Computed values

Task: estimate the PET-OMat-S (machine-learned potential) result for MgCr$_3$VSe$_8$ in R3m.
Answer: volume 21.9 Å³/atom

Task: estimate the r²SCAN+D3(BJ) result for HfZrV2Se8 in P2/m (remark: doubtful: it includes the strain energy of another functional's geometry).
Answer: ΔE$_f$ -1.15 eV per atom

Task: estimate the PET-OMat-S+D3(BJ) (machine-learned potential) result for La$_2$ZrN$_2$Se$_2$ in I4/mmm (remark: without LO-TO splitting).
Answer: highest-frequency Γ mode without LO–TO splitting 543 1/cm

Task: estimate the r2SCAN meta-GGA result for Al$_4$SiC$_4$ in P6$_3$mc (-2% uniaxial deformation along [0001]).
Answer: volume 11.0 Å³/atom
When unstrained Al4SiC4 (P63mc) is measured, the volume is 11.20 Å³/atom (298 K, diffraction).

Task: estimate the HSE03 result for InSiTe$_3$ in P-31m.
Answer: strong-absorption edge at α = 10 × 10⁴ cm⁻¹ 1.720 eV, R(589 nm) 35.88 %, index of refraction at 589 nm 3.774, k at 589 nm 0.868, index of refraction at 193 nm 1.561 and k at 193 nm 2.659

Q: What does SOGGA give for Cu4Zn5 in I4/mmm (+2% biaxial strain in the (001) plane)?
A: The theoretical E$_{gap}$ is 0.00 eV.

Q: What does BEEF-vdW give for Ni3GeS2 in P63/mmc?
A: The density of electronic states g(E) within roughly 0.4 eV on either side of the Fermi level is 0.888 states/eV per atom.

Task: estimate the B3LYP result for Hg$_4$Zn$_2$Se$_5$Te in P3m1 (remark: doubtful: the k-mesh, or the interpolation on it, may be too coarse).
Answer: theoretical minimum direct band gap 0.471 eV